Simulation summary

Formula, Symmetry, System, experiment, Method, Remark, Result
TaNbC2, P4/mmm, -, -, DFT-r2SCAN, -, energy of formation -0.66 eV/atom
Zr2S3Cl, R-3m, start: PBEsol, -, G₀W₀@PBEsol, -, quasiparticle weight Z at the Fermi level by G0W0 from PBEsol 0.63; narrowing of the bands at the Fermi level by G0W0 from PBEsol -1 %; occupied bandwidth by G0W0 from PBEsol 0.81 eV
(010) Ta3O6N surface, Cm, -, -, DFT-r2SCAN, -, surface energy 1.11 J/m2
Ag3B5O9, P-6m2, -, "Ag3B5O9 (P212121): volume 10.33 Å³/atom (293 K, diffraction)", DFT-r2SCAN, -, volume 14.1 Å³/atom
WB2S4, P6_3/mmc, -, -, r2SCAN+rVV10, -, computed band gap 1.61 eV
Ti6Si2B, P-62m, -, -, G₀W₀@r2SCAN, -, lifetime of electrons at 2 eV by G0W0 5.2 fs; inelastic mean free path of electrons at 2 eV by G0W0 0.9 nm; inelastic mean free path of electrons at 5 eV by G0W0 0.3 nm; lifetime of holes at 2 eV by G0W0 4.2 fs; inelastic mean free path of holes at 2 eV by G0W0 0.7 nm
HgTaO3, P4_12_12, -, -, DFT-PBEsol, -, bulk modulus 112 GPa
BiOF2, P-1, -, -, HSE06+D3, -, computed least direct gap 2.69 eV; computed band gap with spin-orbit coupling 2.30 eV; density 6.61 g/cm³; energy above competing phases 303 meV/atom
Sr2Ni5Ge3, R-3m, -, -, DFT-r2SCAN, -, "spin polarisation of the current, negative for the minority spin 0.00 %; highest plasma frequency of any direction 5.88 eV; resistivity times mean free path 12.9 10⁻¹⁶ Ω m²; resistivity times mean free path, along the best axis 8.7 10⁻¹⁶ Ω m²; root-mean-square Fermi velocity 5.61 10⁵ m/s"
(010) Mg8Ni3Mn2O13 surface, Cm, -, -, r2SCAN+U, -, surface energy 2.25 J/m2
PbSn2O6, P4_2/mnm, "carriers: electrons, level: amset-hse06, length: 40, thickness: 5, oxide: 1.5, gates: 1, supply: 1, off: -10", -, DFT-HSE06, -, subthreshold swing of the n-type transistor 63 mV per decade; drain-induced barrier lowering of the n-type transistor 19 mV/V; mobility of electrons along the channel 388 cm²/(V s); rate at which polar phonons scatter the channel's electrons 25.9 per ps
Bi2Te3, Fddd, "temperature: 600, bands: hse06", -, "Boltzmann transport with scattering in proportion to the density of states (r2SCAN's bands fitted to HSE06's, with spin-orbit coupling)", -, "Seebeck coefficient without doping at 600 K, with scattering in proportion to the density of states -300 μV/K"
KLuMg6S8, R-3m, -, -, DFT-r2SCAN, -, lattice thermal conductivity in its best direction at 300 K by the Boltzmann equation in r2SCAN 13.15 W/(m K)
Zr2MoTc3, P6_3/mmc, spin-orbit: if heavy, -, isotropic Eliashberg theory in r2SCAN, -, superconducting temperature by isotropic Eliashberg theory 18.9 K
Fe2NiPd, P4/mmm, -, -, DFT-r2SCAN, -, shear modulus 75 GPa; Young's modulus 199 GPa
GeSi7C8, P-4m2, "temperature: 300, carriers: electrons, doping: 19", -, DFT-r2SCAN, -, "static permittivity, as AMSET was given it 9.9; polar phonon's effective energy 116 meV; longitudinal modulus, as AMSET was given it 486 GPa"
KCuRh2O4, P-3m1, -, -, r2SCAN+U, -, volume 12.2 Å³/atom
(111) CrB-type YGe surface, -, -, -, DFT-r2SCAN, -, surface energy 1.01 J/m2
(110) Sc3C4 surface, P2/c, -, -, DFT-r2SCAN, perhaps lowered by a distortion, surface energy 1.67 J/m2
Bi2Sn2Te3, R-3m, -, -, DFT-r2SCAN, -, "spin polarisation of the current, negative for the minority spin 0.00 %; lowest plasma frequency of any direction 4.61 eV; highest plasma frequency of any direction 4.68 eV; resistivity times mean free path 15.9 10⁻¹⁶ Ω m²; resistivity times mean free path, along the best axis 15.7 10⁻¹⁶ Ω m²; resistivity times mean free path, along the worst axis 16.0 10⁻¹⁶ Ω m²"
Mg15Ti2O14NF4, P2/m, -, -, "r2SCAN, from the optical spectrum", -, plasma energy of the free electrons 2.04 eV
ZnMn3Al8O16, P-4m2, -, -, r2SCAN+U, -, shear modulus 90 GPa; Young's modulus 235 GPa
Na2S5, Pnma, -, -, DFT-r2SCAN, -, electronic permittivity by r2SCAN 4.15
(NO)(PF6), Cc, -, -, r2SCAN+rVV10, -, shear modulus 8 GPa; Young's modulus 23 GPa